Within HSE06@PBE, rhombohedral strontium nitride chloride (R-3m, No. 166) (+2% biaxial strain in the (0001) plane, other dimensions held) is found to have a theoretical E_g (direct) of 3.068 eV.
Within PBE+D3(BJ), GeSi3O8 (C2/m) (at 2 GPa) is found to have a theoretical E_g (direct) of 3.777 eV.
SnGeO4 (C2/m) (on the lattice of SnSiO4) was studied in GGA-PBE, where its theoretical E_g (direct) equals 2.352 eV.
trigonal Ag3BrI2 (P-3m1, No. 164) was studied in HSE, where its theoretical E_g (direct) equals 1.577 eV.
wurtzite copper(I) chloride was studied in GW (G₀W₀@PBE), where its theoretical E_g (direct) equals 1.500 eV. When CuCl (F-43m) is measured, the band gap is 3.4 eV.
hexagonal Ga2SeS (P-6m2, No. 187) was studied in DFT-LDA, where its theoretical E_g (direct) equals 0.791 eV.
Within AM05, monoclinic InSc2YN4 (P2/m, No. 10) (+2.25% biaxial strain in the (001) plane, other dimensions held) is found to have a theoretical E_g (direct) of 0.704 eV.
AgI (F-43m) (started as I-4m2) was studied in HSE06@PBE, where its theoretical E_g (direct) equals 2.406 eV. Experiment gives AgI (F-43m) a band gap of 2.8 eV (zincblende).
wolframite-type zinc tungstate (+0.75% uniaxial strain along [100]) was studied in DFT-LDA, where its theoretical E_g (direct) equals 2.826 eV.
Within PW91, a freestanding sheet of W2Te3S (+3% biaxial strain in its plane) is found to have a theoretical E_g (direct) of 0.978 eV.
Within HSE06@PBE, rhombohedral GaInS3 (R-3, No. 148) (+1.5% uniaxial strain along [0001]) is found to have a theoretical E_g (direct) of 1.173 eV. In the lab, unstrained GaInS3 (P61) shows a band gap of 2.73 eV (imaging spectroscopic ellipsometry).
tetragonal KRbCl2 (P4/mmm, No. 123) (+0.5% uniaxial strain along [100]) was studied in HSE, where its theoretical E_g (direct) equals 6.186 eV.